Calculated properties

Formula & Space group & System & Theory & Result & experiment \\
\hline
AgPO3 & P21/c & - & r2SCAN & average volume per atom 15.0 A^3/atom & volume = 13.11 Å³/atom (diffraction) \\
Nb$_{4}$SnB$_{2}$S & P$\bar{6}$m2 & - & PET-OMAD, quasi-harmonic to first order (on a structure that the potential relaxed and DFT didn't) & orientationally averaged coefficient of linear thermal expansion α at room temperature from a machine-learned interatomic potential 8.0 ppm/°C; average linear CTE (300–1000 K, MLIP) 8.9 ppm/°C; average Grüneisen parameter at room temperature from a machine-learning potential 1.63; a-axis CTE at room temperature (MLIP) 9.9 ppm/°C; α$_{b}$ (300 K, MLIP) 9.9 ppm/°C; axial thermal expansivity (1/c)(dc/dT) at room temperature from an ML potential 4.4 ppm/°C & - \\
Li2ThN2 & P-3 & - & r²SCAN+rVV10 & magnetization M 0.00 μ_B/atom & - \\
ZrHg & P4/mmm & - & r²SCAN+rVV10 & average volume per atom 21.0 A^3/atom & volume = 20.65 Å³/atom (diffraction) \\
FeNiSi$_{2}$ & P2$_{1}$ & (1 0 1) slab, ISPIN = 1 & r2SCAN & E$_{vac}$ − E$_{F}$ 5.19 eV & - \\
BaAgCuS2 & P3m1 & - & r2SCAN & calculated band gap E$_{g}$ 1.25 eV & - \\
TaTc2P & Fm-3m & - & PBE & enthalpy of formation -0.27 eV per atom & - \\
NaAs & P2$_{1}$2$_{1}$2$_{1}$ & - & r²SCAN+rVV10 & enthalpy of formation -0.50 eV per atom & formation enthalpy = -96.2 kJ/mol, or -0.499 eV/atom (single crystal, 298.15 K) \\